r²SCAN+rVV10 run on ordered In₀.₅Ga₀.₅O [P4mm] finished: computed band gap = 0.00 eV
HSE06@PBE run on monoclinic lithium zirconate [C2/c], biaxial ε_∥ = +3%, (001) plane finished: computed band gap = 5.84 eV; vs measured: unstrained Li2ZrO3 (C2/c): smallest direct gap = 5.5 eV (powder, UV-vis diffuse reflectance)